We ran r2SCAN+D3(BJ) on Ba2GaO3Br (space group P4/nmm, No. 129) (on the lattice of Ba2InO3Br) (remark: without LO-TO splitting) and found that its top zone-centre optical mode is 646 1/cm.
We ran DFT (r2SCAN) on NbAs2 (niobium diarsenide) (space group C2/m, No. 12) (+0.5% biaxial strain in the (001) plane) and found that its average volume per atom is 18 Å³/atom. Experiment gives unstrained NbAs2 (C2/m) a volume of 18.01 Å³/atom (295 K, diffraction).